Ag$_{3}$GaIn$_{2}$Se$_{6}$ (space group C2/m) / DFT (PBEsol) / theoretical density: 7.217 g/cc / average nearest-neighbor distance ⟨d$_{NN}$⟩: 2.694 Å / a-axis lattice constant: 6.742 Å / b: 11.67 Å / c-axis length: 6.800 Å / conventional unit-cell parameter β: 109.4 deg
IrPd$_{5}$ (space group Amm2) / DFT (r2SCAN) / theoretical density: 13.48 g/cc / average nearest-neighbor distance ⟨d$_{NN}$⟩: 2.715 Å / a-axis lattice constant: 4.561 Å / b: 2.749 Å / c-axis length: 14.23 Å / avg. distance from Pd to its 12 NNs: 2.763 Å
AgPd$_{3}$Si$_{4}$Zn$_{2}$ (space group C2) / DFT (r2SCAN) / theoretical density: 6.776 g/cc / average nearest-neighbor distance ⟨d$_{NN}$⟩: 2.461 Å / a-axis lattice constant: 9.095 Å / b: 6.942 Å / c-axis length: 5.513 Å / conventional unit-cell parameter β: 109.3 deg
K2In3 (space group I4/mmm) / DFT (PBEsol) / theoretical density: 4.028 g/cc / average nearest-neighbor distance ⟨d$_{NN}$⟩: 3.120 Å / a-axis lattice constant: 6.783 Å / c-axis length: 15.15 Å / avg. distance from K to its 12 NNs: 3.913 Å
Ba$_{6}$Ni$_{2}$O$_{5}$S$_{3}$ (space group C2) / DFT (PBEsol) / theoretical density: 5.221 g/cc / average nearest-neighbor distance ⟨d$_{NN}$⟩: 2.334 Å / a-axis lattice constant: 11.96 Å / b: 8.596 Å / c-axis length: 7.402 Å / conventional unit-cell parameter β: 110.9 deg
S$_{3}$Se$_{3}$TeZn$_{7}$ (space group Cm) / DFT (r2SCAN) / theoretical density: 4.937 g/cc / average nearest-neighbor distance ⟨d$_{NN}$⟩: 2.396 Å / a-axis lattice constant: 28.42 Å / b: 3.970 Å / c-axis length: 5.583 Å / conventional unit-cell parameter β: 101.3 deg
Cu$_{2}$HgS$_{3}$SeSn (space group Cm) / DFT (r2SCAN) / theoretical density: 5.825 g/cc / average nearest-neighbor distance ⟨d$_{NN}$⟩: 2.369 Å / a-axis lattice constant: 7.998 Å / b: 8.001 Å / c-axis length: 6.811 Å / conventional unit-cell parameter β: 125.6 deg
ordered In$_{0.25}$Ga$_{0.75}$P (space group Pm-3m) / DFT (r2SCAN) / theoretical density: 5.200 g/cc / average nearest-neighbor distance ⟨d$_{NN}$⟩: 2.615 Å / a-axis lattice constant: 5.229 Å / avg. distance from In to its 6 NNs: 2.615 Å / avg. distance from Ga to its 6 NNs: 2.615 Å
Bi$_{3}$Ca$_{4}$F$_{4}$SbSe$_{8}$ (space group I4mm) / r2SCAN+D3(BJ) / theoretical density: 5.775 g/cc / average nearest-neighbor distance ⟨d$_{NN}$⟩: 2.575 Å / a-axis lattice constant: 5.682 Å / c-axis length: 28.80 Å / avg. distance from Bi to its 5 NNs: 2.845 Å / avg. distance from Sb to its 5 NNs: 2.819 Å
As$_{9}$S$_{4}$Se$_{2}$ (space group P-1) / rev-vdW-DF2 / theoretical density: 5.054 g/cc / average nearest-neighbor distance ⟨d$_{NN}$⟩: 2.538 Å / a-axis lattice constant: 6.396 Å / b: 6.414 Å / c-axis length: 9.267 Å / avg. distance from Se to its 3 NNs: 2.720 Å
H$_{2}$N$_{2}$TiZr (space group P4mm) / DFT (r2SCAN) / theoretical density: 4.410 g/cc / average nearest-neighbor distance ⟨d$_{NN}$⟩: 2.124 Å / avg. distance from Zr to its 8 NNs: 2.212 Å / avg. distance from Ti to its 8 NNs: 2.170 Å
YCuAl (space group P-62m) / DFT (r2SCAN) / theoretical density: 5.223 g/cc / average nearest-neighbor distance ⟨d$_{NN}$⟩: 2.725 Å / a-axis lattice constant: 7.155 Å / c-axis length: 3.860 Å / avg. distance from Cu to its 9 NNs: 2.807 Å; vs experimental value: a = 7.033, c = 4.023 Å (Single-crystal X-ray diffraction)
Nb$_{2}$O$_{2}$S$_{6}$TiV (space group C2/m) / DFT (r2SCAN) / theoretical density: 4.032 g/cc / average nearest-neighbor distance ⟨d$_{NN}$⟩: 2.185 Å / a-axis lattice constant: 7.595 Å / b: 8.424 Å / c-axis length: 6.554 Å / conventional unit-cell parameter β: 91.34 deg
Mn3FeIr12 (space group Im-3m) / DFT (PBEsol) / theoretical density: 19.52 g/cc / average nearest-neighbor distance ⟨d$_{NN}$⟩: 2.665 Å / a-axis lattice constant: 7.548 Å / avg. distance from Mn to its 12 NNs: 2.667 Å / avg. distance from Fe to its 12 NNs: 2.673 Å
MnAu6CdAg (space group Cm) / DFT (PBEsol) / theoretical density: 15.95 g/cc / average nearest-neighbor distance ⟨d$_{NN}$⟩: 2.837 Å / a-axis lattice constant: 9.161 Å / b: 4.021 Å / c-axis length: 8.714 Å / conventional unit-cell parameter β: 109.0 deg
Cr$_{8}$Mn$_{3}$Si$_{5}$ (space group Pm-3m) / DFT (PBEsol) (remark: doubtful) / theoretical density: 6.531 g/cc / average nearest-neighbor distance ⟨d$_{NN}$⟩: 2.453 Å / a-axis lattice constant: 5.681 Å / avg. distance from Cr to its 14 NNs: 2.623 Å
ScSb3Se4TeS (space group Pm) / HSE06+D3 / theoretical density: 5.336 g/cc / average nearest-neighbor distance ⟨d$_{NN}$⟩: 2.671 Å / a-axis lattice constant: 7.025 Å / b: 3.967 Å / c-axis length: 10.15 Å / conventional unit-cell parameter β: 103.1 deg
Ti2Ge (space group I4/mcm) / DFT (r2SCAN) / theoretical density: 5.759 g/cc / average nearest-neighbor distance ⟨d$_{NN}$⟩: 2.619 Å / a-axis lattice constant: 6.184 Å / c-axis length: 5.077 Å / avg. distance from Ti to its 15 NNs: 3.026 Å
CoInMg$_{3}$ (space group P4/mmm) / DFT (r2SCAN) / theoretical density: 3.698 g/cc / average nearest-neighbor distance ⟨d$_{NN}$⟩: 2.593 Å / a-axis lattice constant: 4.773 Å / c-axis length: 4.862 Å / avg. distance from In to its 2 NNs: 2.431 Å / avg. distance from Mg to its 2 NNs: 2.716 Å
Si3GeO8 (space group P-4) / hybrid DFT (HSE06) / theoretical density: 2.530 g/cc / average nearest-neighbor distance ⟨d$_{NN}$⟩: 1.623 Å / a-axis lattice constant: 5.016 Å / c-axis length: 7.431 Å / avg. distance from Si to its 4 NNs: 1.614 Å / avg. distance from Ge to its 4 NNs: 1.722 Å
C$_{2}$CdN$_{2}$S$_{2}$ (space group C2/c) / DFT (r2SCAN) / theoretical density: 2.857 g/cc / average nearest-neighbor distance ⟨d$_{NN}$⟩: 1.472 Å / a-axis lattice constant: 13.37 Å / b: 5.563 Å / c-axis length: 7.179 Å / conventional unit-cell parameter β: 95.49 deg
Au$_{3}$C$_{6}$Li$_{2}$Na (space group R32) / DFT (PBEsol) / theoretical density: 5.616 g/cc / average nearest-neighbor distance ⟨d$_{NN}$⟩: 1.709 Å / a-axis lattice constant: 6.812 Å / avg. distance from Li to its 6 NNs: 2.266 Å / avg. distance from Na to its 6 NNs: 2.599 Å
PtS$_{2}$SnTe$_{2}$ (space group P-1) / rev-vdW-DF2 / theoretical density: 7.043 g/cc / average nearest-neighbor distance ⟨d$_{NN}$⟩: 2.555 Å / a-axis lattice constant: 6.071 Å / b: 7.641 Å / c-axis length: 7.651 Å / avg. distance from Te to its 3 NNs: 2.810 Å
Sc2GaAlO6 (space group R-3) / DFT (PBEsol) / theoretical density: 4.595 g/cc / average nearest-neighbor distance ⟨d$_{NN}$⟩: 1.943 Å / a-axis lattice constant: 5.189 Å / c-axis length: 13.14 Å / avg. distance from Sc to its 3 NNs: 2.041 Å